Calculated properties

- a 3-atom Cu cluster on bare MgO(100), lowest form found, unreacted with the surface: DFT-PBEsol (remark: the same calculation in r2SCAN+rVV10 missed its lab check) energy gain per atom on clustering of isolated adatoms (positive if clustering is favourable) 0.93 eV, adatom detachment energy (one atom, final state an isolated adatom) 1.19 eV, formation energy per metal atom (reference: bulk metal) 1.91 eV, binding energy per atom relative to free atoms (positive = bound) 2.16 eV
- reconstruction of the clean β-phase Ga₂O₃ (010) face, with 2.9 O removed per nm² and 2 Br put in place of each, reaction O(surface) + 2 HBr(g) → 2 Br(surface) + H2O(g), simulation cell with a 1.37 nm² cross-section parallel to the surface: RPBE//r2SCAN+rVV10 (remark: not checked against measurements; a rebuilt layer, which a real surface needn't reach) avg. reaction energy, zero to current coverage -1.84 eV, mean reaction energy between 0.7 nm⁻² and this coverage -1.65 eV
- one P atom filling a monovacancy 4.6 Å beneath the Nb(110) surface: rev-vdW-DF2 (remark: this method missed its lab check on pure metals) E_form(P_Nb) with respect to PH₃(g) − 3/2 H₂(g) and solid Nb -1.53 eV
- CH₃CH₂OH* dissociation to CH₂CH₂OH* + H* on F/Mo(110) with 10.7 F atoms/nm², 1.12 nm² of surface per periodic cell: harmonic transition-state theory on optB88-vdW//rev-vdW-DF2 (remark: the same calculation in rev-vdW-DF2 missed its lab check on clean surfaces' barriers; the layer has a lower arrangement that the search missed; the layer rearranges into a higher form than its reference, and a lower one may exist; any barrier to entering the layer is left out) log10 γ (reaction probability per gas-phase collision with the surface, no blocking by the layer, 300 °C) -1.9
- wurtzite AlN with Zn on 4.17% of the cation sites and Ta on 2.08% of the cation sites, stress-free, one quasi-random Al45Zn2TaN48 cell, single domain: DFT (LDA) (remark: the same calculation in r2SCAN+rVV10 missed its lab check) piezoelectric charge constant d33 6.6 pm/V, piezoelectric charge constant d31 -2.7 pm/V, piezoelectric charge constant d15 -3.3 pm/V, film piezoelectric modulus d33,f under substrate clamping, along c 4.84 pm/V
- gas-phase reaction Al(CH3CH(CH3)O)(CH3)2 + SiH3NHSiH3 → Al(CH3CH(CH3)O)(N(SiH3)2)(CH3) + CH4, second reactant: a molecular model of an imide bridge; surface modeled: silicon nitride: r2SCAN-D4//ωB97X-D3(BJ) (remark: not checked against measurements) 298 K reaction enthalpy -114.4 kJ mol⁻¹
- clean Ir(111) surface, Mo atom (bonded to 2 O and 2 Cl, and to 2 Ir of the surface) of intact adsorbed MoO2Cl2, adsorbed at a surface density of 0.98 × 10¹⁴ per cm²: r2SCAN ΔSCF on r2SCAN+rVV10 geometries (remark: not checked against measurements; partly dissociated, with a bond stretched by over 18%; at best metastable, as a reacted form is lower; less sure for a transition metal in a compound) Mo 3d5/2 core-level shift relative to Mo bonded to 2 O and 2 Cl in gas-phase MoO₂Cl₂ after adding the work function of the adsorbate-free surface -4.44 eV, initial-state component of the Mo 3d5/2 chemical shift with respect to molybdenum bonded to 2 oxygen and 2 chlorine atoms in gaseous MoO₂Cl₂, after adding the work function of the surface before adsorption -0.78 eV, final-state (screening) part of the Mo 3d5/2 shift (relative to Mo bonded to 2 O and 2 Cl in gaseous MoO2Cl2, after adding the adsorbate-free surface's work function) -3.66 eV
- NiAl (Pm3̄m, cubic), under [110] uniaxial tensile stress: DFT-r2SCAN (remark: past the first instability in r2SCAN) transverse strain ε_⊥ orthogonal to [001] and the load under an applied tensile strain of 25% 0.5 %, transverse strain ε_⊥ orthogonal to [001] and the load under an applied tensile strain of 27.5% 0.3 %
- the gas-phase dissociative electron attachment e⁻ + TaMeCl4 → TaCl4 + CH3⁻: B2GP-PLYP-D3(BJ)//ωB97X-D3(BJ) (remark: not checked against measurements) thermodynamic threshold energy at 0 K 2.44 eV
- restructured, hydroxylated h-La₂O₃(0001) surface bearing OH, after OH-to-Cl exchange at 7.5 sites per nm², removal of one surface atom as LaCl3(g), simulation cell with a 1.20 nm² cross-section parallel to the surface: HSE06//r2SCAN+rVV10 (remark: not checked against measurements; a rebuilt layer, which a real surface needn't reach; an upper bound) lowest-energy removal cost among the sites examined, any ligands taken off the surface 4.12 eV
- rutile TiO₂ with 2 Ti replaced by Al and 1 oxygen vacancy in a supercell of 8 formula units, (110) film commensurately strained to a IrO₂ substrate, minimum-energy configuration among those examined, Cm symmetry: r2SCAN+rVV10 (remark: not checked against measurements) O contribution to the valence band maximum 0.98, proportion of the conduction band edge derived from titanium states 0.91, proportion of the conduction band edge derived from oxygen states 0.09
- acetylacetone (enol) adsorbed on W(110), with half a layer of O in threefold hollows (2×1), not dissociated, surface concentration 0.88E14 cm-2: vdW-DF2 (remark: not checked against measurements) E_ad (negative values indicate attraction to the surface) -0.28 eV
- adsorbate-free α-Al₂O₃(0001), ordered monolayer of the amine C6H7N (R-NH2 → RNH2*, R = phenyl), 2.56 molecules per square nanometre, with 1 in the computational cell: rev-vdW-DF2 (remark: this kind of calculation missed its lab check) d_SAM (top uncoated-surface atom to top adsorbate atom, excl. H) 4.8 Å
- reaction SiH3OC(CH3)(CHC(CH3)(O))* → acac* + SiH3* on Sc/Si-terminated ScSi(010) (axes c < a < b), acac: acetylacetonate: RPBE//rev-vdW-DF2 (remark: not checked against measurements; the program warned about an electronic state; a lower, chelated state may have been missed) energy of reaction with all species adsorbed separately -0.85 eV
- gas-phase dissociation AlCl2(hfac) → AlCl(hfac) + Cl, hfac: hexafluoroacetylacetonato: ωB97M-V//ωB97X-D3(BJ) (remark: not checked against measurements) BDE(0 K) 4.51 eV
- Al substitutional for Cu at the θ-CuAl₂ (211) twin boundary, one antisite atom per 0.74 nm²: DFT-PBEsol (remark: not checked against measurements) Rice-Wang change in reversible work of separation per antisite atom (negative if embrittling), antisite atom at its energetically preferred site on either cleaved surface -0.24 eV
- the gas-phase dissociative ionization e⁻ + Pt(CO)2(PH3) → Pt(CO)(PH3)⁺ + CO + 2 e⁻: CCSD(T)//ωB97X-D3(BJ) (remark: not checked against measurements) thermodynamic threshold energy at 0 K 8.95 eV
- amorphous Si₃N₄ with one added Ru atom, cell average, taking the minimum-energy configuration from each cell: DFT-r2SCAN (remark: not checked against measurements; a learned potential made the glass; the guest binds to a flaw of the glass in some cells; inside a band) E(3+/2+) - E_VBM -0.32 eV
- F on O's site in amorphous In-Ga oxide (In:Ga = 1:5): HISS (remark: a learned potential made the glass; not checked against measurements; some of its traps are shallow in r2SCAN, and may ionise in a larger cell) transition energy E(+1/-1), standard deviation over sites 0.32 eV
- In₂O₃ (amorphous), H atom (of a hydroxyl; nearest O at 0.972 and 2.46 Å; its O has In at 2.21 Å (which has 5 O), In at 2.22 Å (5 O), In at 2.28 Å (5 O)) at an O vacancy holding two H (charge +2; as one H on metal and a hydroxyl; the missing O was bonded to 4 In; nearest metals In at 2.1 Å, In at 2.5 Å, In at 2.8 Å, In at 2.9 Å and In at 3.5 Å): LAK on r2SCAN geometries (remark: such values missed their lab check, which had only other elements; a learned potential made the glass) ²H QCC (C_Q) 0.283 MHz, EFG asymmetry parameter η 0.01
- one P atom filling a monovacancy 1.9 Å beneath the Pd(100) surface, P moves off-site on relaxation: rev-vdW-DF2 perpendicular height of phosphorus measured from the outermost atoms of the clean surface -0.87 Å, P displacement from the ideal lattice site 1.16 Å, distance between P and the closest Pd atom 2.23 Å, Bader effective charge of P 0.39 e, max. host atom displacement 0.55 Å
- LaPtSn (P-62m): DFT-r2SCAN unit-cell edge length a 7.692 Å, cell parameter along the c axis 4.203 Å [observed: a = 7.626, c = 4.186 Å (Guinier X-ray powder diffraction)]
- aqueous cleavage of the Si-O bond of Si(OH)3-OAs(OH)2 (a cluster model of arsenic-doped oxide) by F⁻, 3 additional explicit water molecules, 1 M etchant, associative mechanism: ωB97M-V/SMD//B3LYP-D4 (remark: this method missed its lab check; the change with temperature is unreliable) Gibbs free energy of activation ΔG‡ at 80 °C for the greatest climb from the reactants or any previously reached minimum 54.3 kJ mol⁻¹, log10 of the per-bond transition state theory rate in s⁻¹ at 80 °C in 1 M etchant 4.8
- In₃AlAs₄ (P4̄3m, cubic), interstitial Si atom, ordered alloy: DFT-HSE06 shortest Si–As separation, defect charge +2 2.54 Å